Relaxed structures from a DFT study of Co on Nb's site in Nb2O5 (C2/c)

They can include metastable forms and reference structures, such as a clean host or a free molecule. Learned potentials proposed many of the starting structures, and made any amorphous part.

A periodic cell (CoNb19O50, charge -2), relaxed in DD-RSH-CAM with forces of up to 0.19 eV/Å left:
70
Lattice="6.3972 -7.3394 0.0298 -7.8231 -2.4465 5.3619 -4.9713 -7.3394 -5.4214" pbc="T T T"
Nb -0.539 -13.54 -4.096
O -5.229 -6.717 -4.061
Nb -3.523 -11.099 -4.025
Co -3.424 -6.077 -3.831
O -1.687 -15.028 -3.401
O -1.749 -10.095 -3.398
O 2.227 -11.995 -2.813
O -4.24 -9.535 -2.797
O -7.14 -10.05 -2.651
O -0.723 -12.501 -2.639
O -0.754 -7.582 -2.596
O -3.21 -11.9 -2.061
O -3.242 -6.98 -2.094
O 3.143 -9.455 -2.017
O -6.076 -12.815 -1.376
Nb -1.527 -11.073 -1.43
Nb 2.115 -10.997 -1.367
O 0.338 -10.43 -1.404
Nb -7.821 -8.527 -1.423
Nb -4.208 -8.516 -1.374
O -6.022 -7.923 -1.387
Nb -1.461 -6.076 -1.402
O 0.354 -5.481 -1.366
Nb 2.154 -6.072 -1.295
Nb -4.348 -13.653 -1.169
O -2.389 -14.353 -0.678
O -8.833 -11.914 -0.723
O -2.455 -9.452 -0.706
O 3.976 -7.014 -0.654
O -2.447 -4.568 -0.705
O -4.896 -14.945 -0.074
O -4.93 -10.009 -0.108
O 1.482 -7.588 -0.088
O -4.931 -5.137 -0.112
O -7.87 -14.436 0.041
O -7.831 -9.514 0.038
O 1.472 -2.685 -0.042
O -1.484 -11.977 0.096
O -1.495 -7.076 0.055
O -1.483 -2.187 0.072
O -10.304 -10.103 0.614
O -3.964 -12.548 0.664
O -3.962 -7.63 0.669
O 2.403 -5.212 0.652
O -3.956 -2.764 0.655
O -6.78 -11.595 1.281
Nb -8.673 -10.977 1.271
Nb -5.018 -11.028 1.336
O -0.353 -9.166 1.333
Nb -2.162 -8.604 1.301
O -6.76 -6.731 1.329
Nb -8.578 -6.16 1.28
O -0.381 -4.299 1.321
Nb -2.18 -3.692 1.3
Nb 1.466 -8.552 1.405
Nb -4.965 -6.117 1.365
O -9.547 -7.674 1.948
O -3.146 -10.099 2
O -3.164 -5.21 2.004
O -5.624 -9.534 2.603
O 0.78 -7.135 2.64
O -5.626 -4.647 2.639
O -2.185 -7.58 2.752
O -8.599 -5.159 2.752
O -4.672 -7.023 3.353
O -4.652 -2.14 3.366
Nb -2.896 -10.995 3.987
O -1.093 -10.385 4.017
Nb -2.88 -6.071 4.01
Nb -5.693 -3.608 4.112

A periodic cell (CoNb19O50, charge -3, net moment 3 μB), relaxed in DD-RSH-CAM with forces of up to 0.13 eV/Å left:
70
Lattice="6.3972 -7.3394 0.0298 -7.8231 -2.4465 5.3619 -4.9713 -7.3394 -5.4214" pbc="T T T"
Nb -0.632 -13.535 -4.094
O -5.411 -6.837 -4.064
Nb -3.533 -11.086 -4.023
Co -3.483 -6.147 -3.916
O -1.728 -15.036 -3.376
O -1.731 -10.102 -3.418
O 2.151 -11.9 -2.778
O -4.226 -9.517 -2.813
O -0.732 -12.488 -2.609
O -7.132 -10.044 -2.633
O -0.769 -7.58 -2.615
O -3.207 -11.856 -2.084
O 3.165 -9.429 -2.009
O -3.224 -7.029 -1.955
O -6.075 -12.772 -1.404
Nb -1.5 -11.063 -1.43
O 0.324 -10.364 -1.369
Nb -7.823 -8.519 -1.412
Nb -4.211 -8.532 -1.351
O -6.029 -7.923 -1.361
Nb -1.482 -6.082 -1.388
Nb 2.107 -10.967 -1.338
Nb 2.141 -6.077 -1.308
O 0.352 -5.498 -1.349
Nb -4.345 -13.612 -1.229
O -8.8 -11.942 -0.755
O -2.385 -14.343 -0.678
O -2.452 -9.452 -0.688
O 3.952 -7.014 -0.668
O -2.445 -4.564 -0.691
O -4.921 -14.935 -0.258
O -4.921 -10.026 -0.097
O 1.486 -7.613 -0.109
O -4.932 -5.126 -0.105
O 1.47 -2.709 -0.069
O -7.864 -14.44 0.048
O -7.821 -9.519 0.043
O -1.469 -11.957 0.093
O -1.458 -7.067 0.091
O -1.479 -2.187 0.078
O -10.239 -10.231 0.533
O 2.38 -5.216 0.645
O -3.96 -12.557 0.661
O -3.955 -7.64 0.69
O -3.942 -2.752 0.704
O -6.749 -11.63 1.276
Nb -8.633 -11.009 1.265
O -0.358 -9.187 1.348
Nb -2.159 -8.603 1.295
O -6.748 -6.733 1.326
Nb -8.575 -6.15 1.299
O -0.381 -4.289 1.326
Nb -2.189 -3.687 1.317
Nb -4.995 -11.044 1.353
Nb 1.448 -8.542 1.411
Nb -4.969 -6.116 1.37
O -3.145 -10.093 2.006
O -9.457 -7.61 2.018
O -3.144 -5.217 1.997
O -5.642 -9.537 2.585
O 0.788 -7.077 2.559
O -5.602 -4.666 2.625
O -2.171 -7.591 2.759
O -8.574 -5.109 2.752
O -4.67 -7.036 3.351
O -4.661 -2.13 3.368
Nb -2.884 -10.984 4.003
O -1.074 -10.374 4.03
Nb -2.858 -6.093 4.007
Nb -5.68 -3.617 4.112

A periodic cell (CoNb19O50, charge -2, net moment 2 μB), relaxed in DD-RSH-CAM with forces of up to 0.24 eV/Å left:
70
Lattice="6.3972 -7.3394 0.0298 -7.8231 -2.4465 5.3619 -4.9713 -7.3394 -5.4214" pbc="T T T"
Nb -0.578 -13.525 -4.086
O -5.258 -6.719 -4.065
Nb -3.52 -11.104 -4.027
Co -3.463 -6.057 -3.873
O -1.692 -15.019 -3.395
O -1.747 -10.118 -3.395
O 2.143 -11.877 -2.771
O -4.232 -9.538 -2.802
O -0.729 -12.493 -2.624
O -7.132 -10.053 -2.642
O -0.77 -7.578 -2.619
O -3.255 -6.976 -2.102
O -3.224 -11.916 -2.044
O 3.154 -9.419 -2.003
O -6.059 -12.818 -1.382
Nb -1.521 -11.059 -1.415
O 0.3 -10.378 -1.352
Nb -7.824 -8.538 -1.416
Nb -4.219 -8.52 -1.374
O -6.023 -7.923 -1.39
Nb -1.475 -6.069 -1.41
O 0.348 -5.486 -1.371
Nb 2.096 -10.942 -1.322
Nb 2.148 -6.076 -1.301
Nb -4.33 -13.619 -1.197
O -2.391 -14.359 -0.676
O -8.805 -11.941 -0.746
O -2.46 -9.452 -0.709
O 3.977 -7.013 -0.654
O -2.453 -4.561 -0.702
O -4.898 -14.955 -0.113
O -4.924 -10.01 -0.107
O 1.484 -7.595 -0.094
O -4.941 -5.119 -0.099
O 1.475 -2.724 -0.059
O -7.866 -14.44 0.048
O -7.819 -9.522 0.042
O -1.495 -7.075 0.042
O -1.487 -11.977 0.105
O -1.476 -2.189 0.079
O -10.251 -10.211 0.549
O -3.962 -12.55 0.666
O -3.957 -7.63 0.659
O 2.415 -5.229 0.663
O -3.948 -2.748 0.695
O -6.757 -11.617 1.279
Nb -8.649 -11.012 1.268
Nb -5.004 -11.031 1.341
O -0.353 -9.163 1.337
Nb -2.163 -8.604 1.293
O -6.763 -6.74 1.325
Nb -8.573 -6.151 1.282
O -0.375 -4.309 1.329
Nb -2.172 -3.7 1.31
Nb 1.461 -8.549 1.408
Nb -4.969 -6.115 1.365
O -3.137 -10.097 1.999
O -9.573 -7.654 1.952
O -3.146 -5.22 1.996
O -5.628 -9.531 2.595
O 0.783 -7.113 2.624
O -5.607 -4.669 2.63
O -2.175 -7.587 2.749
O -8.597 -5.159 2.755
O -4.665 -7.036 3.353
O -4.651 -2.136 3.364
Nb -2.892 -10.99 4
O -1.077 -10.396 4.021
Nb -2.868 -6.093 4.004
Nb -5.679 -3.62 4.11

A periodic cell (CoNb19O50, charge -2, net moment 4 μB), relaxed in DD-RSH-CAM with forces of up to 0.11 eV/Å left:
70
Lattice="6.3972 -7.3394 0.0298 -7.8231 -2.4465 5.3619 -4.9713 -7.3394 -5.4214" pbc="T T T"
Nb -0.606 -13.536 -4.09
O -5.33 -6.779 -4.059
Nb -3.524 -11.088 -4.033
Co -3.481 -6.064 -3.938
O -1.718 -15.028 -3.387
O -1.755 -10.113 -3.401
O 2.164 -11.95 -2.788
O -4.231 -9.538 -2.801
O -0.742 -12.489 -2.621
O -7.14 -10.045 -2.648
O -0.769 -7.584 -2.618
O -3.244 -6.987 -2.092
O -3.233 -11.926 -2.027
O 3.153 -9.445 -2.01
O -6.056 -12.815 -1.378
Nb -1.5 -11.063 -1.419
O 0.325 -10.392 -1.371
Nb -7.816 -8.522 -1.412
Nb -4.205 -8.52 -1.371
O -6.022 -7.926 -1.373
Nb -1.473 -6.077 -1.408
O 0.353 -5.491 -1.359
Nb 2.113 -10.976 -1.344
Nb 2.146 -6.076 -1.303
Nb -4.309 -13.578 -1.236
O -2.378 -14.349 -0.682
O -8.819 -11.939 -0.737
O -2.455 -9.452 -0.706
O 3.962 -7.016 -0.652
O -2.451 -4.569 -0.703
O -4.867 -14.942 -0.122
O -4.923 -10.013 -0.108
O 1.483 -7.601 -0.092
O -4.932 -5.126 -0.106
O 1.462 -2.718 -0.063
O -7.861 -14.442 0.05
O -7.83 -9.53 0.038
O -1.469 -11.964 0.102
O -1.485 -7.076 0.054
O -1.481 -2.193 0.075
O -10.281 -10.181 0.57
O -3.949 -12.543 0.677
O -3.953 -7.63 0.666
O 2.401 -5.221 0.659
O -3.955 -2.76 0.674
O -6.763 -11.618 1.283
Nb -8.65 -11.003 1.264
Nb -5.007 -11.031 1.341
O -0.356 -9.168 1.342
Nb -2.165 -8.599 1.299
O -6.75 -6.733 1.329
Nb -8.572 -6.143 1.299
O -0.379 -4.305 1.335
Nb -2.172 -3.7 1.313
Nb 1.46 -8.567 1.398
Nb -4.969 -6.114 1.367
O -3.145 -10.088 2.006
O -9.503 -7.629 1.984
O -3.15 -5.214 2.004
O -5.634 -9.538 2.595
O 0.771 -7.102 2.616
O -5.615 -4.657 2.631
O -2.178 -7.581 2.756
O -8.572 -5.124 2.759
O -4.665 -7.033 3.357
O -4.661 -2.133 3.362
Nb -2.886 -10.988 4.002
O -1.08 -10.375 4.036
Nb -2.868 -6.092 4.012
Nb -5.684 -3.604 4.104

A periodic cell (CoNb19O50, net moment 4 μB), relaxed in DD-RSH-CAM with forces of up to 0.25 eV/Å left:
70
Lattice="6.3972 -7.3394 0.0298 -7.8231 -2.4465 5.3619 -4.9713 -7.3394 -5.4214" pbc="T T T"
Nb -0.601 -13.519 -4.07
Nb -3.516 -11.051 -4.081
O -5.282 -6.723 -4.051
Co -3.477 -6.116 -3.92
O -1.706 -15.004 -3.394
O -1.75 -10.091 -3.395
O 2.198 -11.986 -2.763
O -4.22 -9.543 -2.788
O -0.748 -12.461 -2.615
O -7.145 -10.039 -2.625
O -0.893 -7.56 -2.587
O -3.247 -11.887 -2.06
O -3.246 -7.02 -2.058
O 3.146 -9.453 -2.028
Nb -4.2 -13.399 -1.394
Nb -1.415 -11.002 -1.407
Nb -7.849 -8.542 -1.427
O -6.055 -7.918 -1.361
Nb -1.34 -6.03 -1.354
O -6.017 -12.862 -1.339
Nb 2.16 -11.02 -1.312
O 0.363 -10.376 -1.328
Nb 2.233 -6.09 -1.298
O 0.417 -5.443 -1.327
Nb -4.347 -8.749 -1.225
O -2.515 -14.373 -0.688
O -8.817 -11.914 -0.725
O -2.451 -9.461 -0.695
O 3.975 -7 -0.652
O -2.436 -4.566 -0.697
O -4.93 -14.993 -0.193
O -4.987 -10.13 -0.119
O 1.491 -7.596 -0.108
O -4.924 -5.155 -0.116
O 1.472 -2.68 -0.102
O -7.857 -14.432 0.048
O -1.515 -11.997 0.058
O -7.848 -9.51 0.052
O -1.462 -7.061 0.077
O -1.473 -2.182 0.059
O -10.312 -10.128 0.574
O -3.97 -7.667 0.647
O -3.999 -12.579 0.688
O 2.431 -5.191 0.674
O -3.935 -2.765 0.667
O -6.798 -11.611 1.34
Nb -8.699 -10.975 1.257
O -0.34 -9.168 1.341
Nb -2.156 -8.595 1.309
O -6.767 -6.734 1.309
Nb -8.591 -6.158 1.287
O -0.365 -4.283 1.332
Nb -2.169 -3.691 1.321
Nb -5.034 -11.131 1.443
Nb 1.466 -8.573 1.364
Nb -4.973 -6.143 1.36
O -3.157 -10.093 1.994
O -9.557 -7.653 1.981
O -3.141 -5.206 1.997
O -5.632 -9.531 2.593
O 0.776 -7.053 2.569
O -5.614 -4.651 2.596
O -8.59 -5.142 2.746
O -2.182 -7.574 2.758
O -4.642 -7.017 3.344
O -4.661 -2.111 3.349
Nb -2.848 -10.984 3.988
O -1.067 -10.364 4.01
Nb -2.86 -6.086 4.015
Nb -5.671 -3.615 4.058

A periodic cell (CoNb19O50, charge +4), relaxed in DD-RSH-CAM with forces of up to 0.15 eV/Å left:
70
Lattice="6.3972 -7.3394 0.0298 -7.8231 -2.4465 5.3619 -4.9713 -7.3394 -5.4214" pbc="T T T"
Nb -3.432 -11.036 -4.178
Nb -0.698 -13.47 -4.123
O -5.311 -6.911 -4.061
Co -3.822 -7.421 -3.567
O -1.75 -14.974 -3.42
O -1.738 -10.094 -3.43
O -4.198 -9.038 -3.026
O 2.385 -11.904 -2.878
O -0.767 -12.469 -2.683
O -7.184 -9.998 -2.671
O -0.82 -7.55 -2.68
O -3.267 -11.757 -2.145
O 3.19 -9.443 -2.065
O -3.36 -7.075 -2.013
Nb -4.137 -13.254 -1.479
Nb -1.377 -10.859 -1.492
Nb -7.954 -8.552 -1.466
O 0.431 -10.387 -1.425
Nb -1.355 -6.076 -1.394
Nb 2.223 -6.104 -1.417
O 0.374 -5.469 -1.37
O -5.989 -12.942 -1.331
O -6.137 -7.969 -1.318
Nb 2.236 -10.96 -1.209
Nb -4.444 -8.706 -1.089
O -2.435 -9.478 -0.752
O -2.618 -14.368 -0.708
O -8.834 -11.908 -0.745
O 3.949 -7.013 -0.721
O -2.42 -4.569 -0.695
O -4.97 -10.234 -0.237
O 1.465 -7.577 -0.161
O -4.912 -5.168 -0.186
O 1.482 -2.727 -0.228
O -7.848 -14.473 0.007
O -1.483 -11.963 -0.033
O -8 -9.537 0.036
O -1.502 -7.105 0.036
O -1.439 -2.195 0.032
O -4.009 -7.712 0.544
O -3.926 -2.763 0.533
O -3.992 -12.607 0.586
O 2.464 -5.211 0.636
O -10.474 -10.141 0.662
Nb -8.453 -5.989 1.139
Nb -8.46 -11.025 1.232
O -6.721 -11.663 1.346
O -0.327 -9.201 1.3
Nb -2.096 -8.607 1.272
Nb 1.45 -8.504 1.324
O -6.737 -6.744 1.258
Nb -4.935 -6.111 1.319
Nb -2.092 -3.686 1.303
Nb -4.895 -11.151 1.437
O -0.289 -4.208 1.409
O -11.009 -7.692 1.625
O -3.181 -10.113 1.915
O -9.697 -7.548 2.033
O -3.137 -5.199 1.963
O -5.645 -9.518 2.477
O -5.66 -4.611 2.454
O 0.766 -7.041 2.562
O -8.557 -5.088 2.648
O -2.196 -7.586 2.709
O -4.648 -7.007 3.287
O -4.681 -2.123 3.299
Nb -5.657 -3.675 3.942
Nb -2.813 -10.964 3.983
O -1.036 -10.353 3.992
Nb -2.837 -6.105 3.974

A periodic cell (CoNb19O50, charge +4, net moment 6 μB), relaxed in DD-RSH-CAM with forces of up to 0.19 eV/Å left:
70
Lattice="6.3972 -7.3394 0.0298 -7.8231 -2.4465 5.3619 -4.9713 -7.3394 -5.4214" pbc="T T T"
O 0.891 -14.248 -4.172
Nb -0.755 -13.456 -4.165
Nb -3.452 -11.035 -4.181
Co -3.893 -7.191 -3.582
O -1.786 -14.995 -3.403
O -1.778 -10.052 -3.424
O -4.14 -9.157 -3.019
O 2.36 -11.891 -2.885
O -0.814 -12.442 -2.693
O -7.186 -10.005 -2.682
O -0.798 -7.578 -2.716
O -3.282 -11.754 -2.17
O 3.204 -9.446 -2.05
O -3.251 -7.114 -1.898
Nb -4.132 -13.253 -1.478
Nb -1.372 -10.9 -1.489
Nb -7.92 -8.548 -1.466
Nb 2.15 -6.087 -1.46
O 0.437 -10.397 -1.423
O -6.046 -8.01 -1.396
Nb -1.444 -6.165 -1.351
O 0.314 -5.516 -1.437
O -5.976 -12.945 -1.321
Nb 2.235 -10.954 -1.197
Nb -4.346 -8.6 -0.957
O -8.803 -11.904 -0.788
O -2.593 -14.384 -0.726
O -2.418 -9.491 -0.714
O 3.898 -7.006 -0.739
O -2.425 -4.595 -0.687
O -4.922 -10.193 -0.191
O 1.442 -7.583 -0.176
O -4.898 -5.187 -0.205
O 1.512 -2.591 -0.176
O -7.909 -14.423 0.022
O -1.482 -11.975 -0.029
O -7.97 -9.527 0.037
O -1.447 -2.194 0.036
O -1.446 -7.132 0.128
O -10.397 -10.24 0.548
O -3.926 -2.765 0.54
O -3.968 -12.621 0.584
O 2.373 -5.188 0.569
O -3.985 -7.72 0.658
Nb -8.414 -11.056 1.215
O -6.738 -6.766 1.238
Nb -8.454 -6.001 1.171
O -6.687 -11.714 1.328
Nb -2.037 -8.648 1.34
Nb 1.475 -8.479 1.322
Nb -4.957 -6.067 1.348
Nb -2.106 -3.689 1.289
Nb -4.876 -11.152 1.423
O -0.286 -9.25 1.36
O -0.299 -4.202 1.373
O -11.008 -7.641 1.604
O -3.16 -10.133 1.954
O -9.695 -7.54 2.029
O -3.135 -5.209 1.959
O -5.679 -4.605 2.396
O -5.655 -9.538 2.455
O 0.752 -7.038 2.563
O -8.537 -5.084 2.662
O -2.168 -7.621 2.768
O -4.674 -6.999 3.275
O -4.666 -2.117 3.334
Nb -5.678 -3.646 3.896
Nb -2.842 -10.935 4.003
O -1.042 -10.328 3.957
Nb -2.841 -6.099 3.968

A periodic cell (CoNb19O50, charge -1, net moment 3 μB), relaxed in DD-RSH-CAM with forces of up to 0.25 eV/Å left:
70
Lattice="6.3972 -7.3394 0.0298 -7.8231 -2.4465 5.3619 -4.9713 -7.3394 -5.4214" pbc="T T T"
Nb -0.626 -13.534 -4.073
Nb -3.522 -11.053 -4.072
O -5.351 -6.781 -4.032
Co -3.494 -6.143 -3.828
O -1.732 -15.014 -3.375
O -1.756 -10.112 -3.393
O 2.163 -11.952 -2.786
O -4.232 -9.527 -2.815
O -0.769 -12.465 -2.611
O -7.147 -10.043 -2.628
O -0.77 -7.584 -2.612
O -3.279 -11.906 -2.054
O -3.258 -6.993 -2.079
O 3.162 -9.45 -2.018
Nb -4.194 -13.407 -1.362
Nb -1.4 -10.996 -1.413
Nb -7.822 -8.549 -1.427
Nb -4.223 -8.54 -1.361
O -6.042 -7.925 -1.371
Nb -1.436 -6.077 -1.401
O -6.019 -12.902 -1.315
Nb 2.175 -10.989 -1.334
O 0.363 -10.356 -1.331
Nb 2.164 -6.085 -1.302
O 0.363 -5.48 -1.349
O -2.514 -14.387 -0.672
O -8.808 -11.941 -0.739
O -2.449 -9.456 -0.717
O -2.447 -4.558 -0.699
O 3.96 -7.011 -0.645
O -4.869 -15.059 -0.111
O -4.927 -10.027 -0.121
O 1.483 -7.592 -0.092
O -4.923 -5.127 -0.106
O 1.454 -2.707 -0.105
O -1.495 -11.99 0.048
O -7.842 -9.52 0.043
O -7.861 -14.452 0.064
O -1.484 -7.077 0.057
O -1.476 -2.188 0.072
O -10.286 -10.183 0.572
O -3.97 -12.563 0.663
O -3.956 -7.638 0.664
O 2.402 -5.203 0.667
O -3.945 -2.755 0.679
O -6.768 -11.614 1.284
Nb -8.648 -10.999 1.263
Nb -5.008 -11.039 1.341
O -0.361 -9.173 1.334
Nb -2.178 -8.595 1.304
O -6.761 -6.724 1.305
Nb -8.585 -6.146 1.3
O -0.375 -4.293 1.341
Nb -2.169 -3.7 1.319
Nb 1.448 -8.579 1.383
Nb -4.972 -6.115 1.364
O -3.154 -10.092 2
O -9.506 -7.64 2
O -3.13 -5.213 2.005
O -5.635 -9.538 2.593
O 0.763 -7.083 2.6
O -5.606 -4.653 2.617
O -8.58 -5.121 2.748
O -2.18 -7.588 2.764
O -4.655 -7.032 3.36
O -4.667 -2.121 3.353
Nb -2.88 -10.979 4.004
O -1.076 -10.367 4.021
Nb -2.872 -6.107 4.027
Nb -5.683 -3.599 4.085

A periodic cell (CoNb19O50, charge -1, net moment 5 μB), relaxed in DD-RSH-CAM with forces of up to 0.15 eV/Å left:
70
Lattice="6.3972 -7.3394 0.0298 -7.8231 -2.4465 5.3619 -4.9713 -7.3394 -5.4214" pbc="T T T"
Nb -0.612 -13.526 -4.074
Nb -3.515 -11.048 -4.07
O -5.301 -6.765 -4.032
Co -3.498 -6.166 -3.874
O -1.715 -15.008 -3.384
O -1.748 -10.106 -3.399
O 2.182 -11.949 -2.796
O -4.219 -9.529 -2.813
O -0.754 -12.472 -2.621
O -7.148 -10.041 -2.631
O -0.775 -7.584 -2.611
O -3.258 -11.901 -2.052
O 3.158 -9.452 -2.016
O -3.248 -7.011 -2.021
Nb -4.202 -13.404 -1.368
Nb -1.414 -10.994 -1.398
Nb -7.823 -8.537 -1.427
Nb -4.221 -8.536 -1.356
O -6.041 -7.923 -1.373
Nb -1.458 -6.093 -1.389
O 0.355 -5.491 -1.355
O -6.025 -12.876 -1.33
Nb 2.171 -11.001 -1.342
O 0.361 -10.371 -1.335
Nb 2.154 -6.081 -1.297
O -2.495 -14.375 -0.687
O -8.818 -11.931 -0.739
O -2.438 -9.461 -0.703
O -2.444 -4.563 -0.695
O 3.971 -7.013 -0.644
O -4.938 -15.016 -0.155
O -4.92 -10.03 -0.112
O 1.487 -7.592 -0.091
O -4.921 -5.138 -0.108
O 1.46 -2.705 -0.106
O -7.847 -9.514 0.041
O -7.861 -14.442 0.063
O -1.495 -11.992 0.054
O -1.477 -7.077 0.081
O -1.476 -2.194 0.074
O -10.301 -10.153 0.572
O -3.975 -12.568 0.661
O -3.958 -7.647 0.679
O 2.416 -5.204 0.67
O -3.946 -2.757 0.682
O -6.774 -11.604 1.287
Nb -8.647 -10.992 1.261
Nb -5.005 -11.039 1.349
O -0.355 -9.174 1.343
Nb -2.172 -8.598 1.317
O -6.77 -6.729 1.308
Nb -8.603 -6.165 1.296
O -0.366 -4.292 1.347
Nb -2.164 -3.701 1.322
Nb 1.458 -8.586 1.382
Nb -4.976 -6.125 1.363
O -3.151 -10.1 2.004
O -9.553 -7.661 1.981
O -3.133 -5.215 2.006
O -5.63 -9.536 2.599
O 0.769 -7.076 2.598
O -5.609 -4.646 2.608
O -8.594 -5.142 2.742
O -2.182 -7.59 2.775
O -4.66 -7.024 3.363
O -4.67 -2.113 3.35
Nb -2.885 -10.982 4.003
O -1.078 -10.381 4.018
Nb -2.875 -6.1 4.022
Nb -5.679 -3.602 4.076

A periodic cell (CoNb19O50, charge +3, net moment 5 μB), relaxed in DD-RSH-CAM with forces of up to 0.12 eV/Å left:
70
Lattice="6.3972 -7.3394 0.0298 -7.8231 -2.4465 5.3619 -4.9713 -7.3394 -5.4214" pbc="T T T"
O 0.891 -14.206 -4.151
Nb -0.773 -13.458 -4.156
Nb -3.479 -10.962 -4.134
Co -3.902 -7.274 -3.595
O -1.783 -14.985 -3.39
O -1.704 -10.089 -3.44
O -4.17 -9.191 -2.963
O 2.364 -11.886 -2.891
O -0.805 -12.454 -2.669
O -7.184 -10.009 -2.666
O -0.815 -7.575 -2.725
O -3.276 -11.761 -2.137
O 3.217 -9.447 -2.04
O -3.275 -7.071 -1.89
Nb -1.343 -10.91 -1.492
Nb -7.884 -8.524 -1.466
O 0.309 -5.511 -1.459
Nb -4.131 -13.251 -1.45
O 0.456 -10.382 -1.42
Nb -1.469 -6.161 -1.366
Nb 2.131 -6.066 -1.425
O -5.982 -12.947 -1.315
O -6.081 -7.983 -1.326
Nb 2.256 -10.941 -1.202
Nb -4.317 -8.694 -1.172
O -8.813 -11.906 -0.801
O -2.592 -14.374 -0.71
O -2.403 -9.498 -0.732
O 3.907 -6.998 -0.72
O -2.418 -4.58 -0.688
O -4.921 -10.187 -0.186
O -4.89 -5.186 -0.211
O 1.497 -2.59 -0.165
O 1.453 -7.553 -0.137
O -7.91 -14.419 0.02
O -1.459 -11.964 -0.016
O -7.995 -9.537 0.023
O -1.445 -2.187 0.047
O -1.435 -7.111 0.111
O -10.405 -10.28 0.542
O -3.933 -2.757 0.545
O -3.958 -12.604 0.592
O -3.949 -7.729 0.616
O 2.368 -5.144 0.6
Nb -8.423 -11.064 1.209
O -6.738 -6.765 1.232
Nb -8.453 -5.992 1.177
O -6.686 -11.711 1.33
O -0.321 -9.218 1.324
Nb -2.108 -8.625 1.311
Nb 1.437 -8.49 1.348
Nb -4.92 -6.159 1.279
Nb -2.109 -3.688 1.301
Nb -4.895 -11.114 1.419
O -0.309 -4.217 1.381
O -11.01 -7.649 1.595
O -3.126 -5.216 1.95
O -3.159 -10.127 1.959
O -9.696 -7.531 2.019
O -5.648 -4.642 2.393
O -5.652 -9.547 2.493
O 0.75 -7.045 2.589
O -8.531 -5.085 2.673
O -2.181 -7.616 2.758
O -4.675 -7.009 3.28
O -4.677 -2.121 3.302
Nb -5.652 -3.666 3.855
Nb -2.834 -10.926 4.014
O -1.037 -10.346 3.958
Nb -2.847 -6.11 3.963

A periodic cell (CoNb19O50, charge +6), relaxed in DD-RSH-CAM with forces of up to 0.41 eV/Å left:
70
Lattice="6.3972 -7.3394 0.0298 -7.8231 -2.4465 5.3619 -4.9713 -7.3394 -5.4214" pbc="T T T"
Nb -3.406 -11.072 -4.194
O -5.358 -7.052 -4.175
Nb -0.698 -13.479 -4.129
Co -3.961 -7.731 -3.666
O -1.721 -10.07 -3.454
O -1.759 -14.966 -3.369
O 2.382 -12.171 -3.115
O -4.241 -9.246 -3.01
O -0.717 -12.456 -2.706
O -0.884 -7.492 -2.7
O -7.143 -10 -2.632
O -3.49 -7.108 -2.182
O -3.211 -11.71 -2.142
O 3.125 -9.611 -2.136
Nb -1.317 -10.743 -1.587
O 0.482 -10.357 -1.47
Nb -7.94 -8.499 -1.486
Nb -4.14 -13.122 -1.425
Nb 2.23 -6.131 -1.393
O -5.997 -12.871 -1.326
O -6.12 -7.963 -1.324
Nb -1.349 -6.136 -1.338
O 0.367 -5.508 -1.325
Nb -4.435 -8.682 -1.021
Nb 2.251 -10.876 -0.898
O -2.406 -9.433 -0.767
O -2.567 -14.276 -0.702
O -8.848 -11.891 -0.734
O 3.932 -7.085 -0.748
O -2.469 -4.606 -0.707
O -4.962 -10.228 -0.225
O -4.918 -5.177 -0.194
O 1.478 -2.733 -0.215
O 1.453 -7.576 -0.119
O -7.816 -14.494 0.006
O -1.361 -11.818 -0.026
O -8.026 -9.479 0.044
O -1.496 -2.292 0.025
O -1.464 -7.118 0.096
O -3.972 -12.575 0.544
O -10.53 -10.143 0.634
O -3.981 -7.716 0.571
O 2.502 -5.245 0.621
O -3.987 -2.728 0.668
Nb -8.308 -5.841 0.998
Nb -8.457 -10.959 1.178
O -6.691 -6.75 1.245
O -6.753 -11.661 1.317
Nb -2.105 -8.644 1.325
O -0.347 -9.227 1.362
Nb -4.909 -6.097 1.365
O -0.244 -4.302 1.444
Nb -1.999 -3.706 1.375
O -4.525 -14.677 1.497
Nb -4.941 -11.122 1.475
Nb 1.349 -8.352 1.453
O -3.2 -10.143 1.959
O -9.766 -7.469 1.954
O -3.122 -5.2 1.979
O -5.65 -4.609 2.448
O -5.668 -9.557 2.486
O 0.725 -6.976 2.613
O -8.589 -5.13 2.614
O -2.191 -7.592 2.741
O -4.654 -7.023 3.291
O -4.688 -2.093 3.333
Nb -5.641 -3.666 3.942
Nb -2.8 -11.036 3.963
O -1.058 -10.409 3.998
Nb -2.826 -6.11 3.985
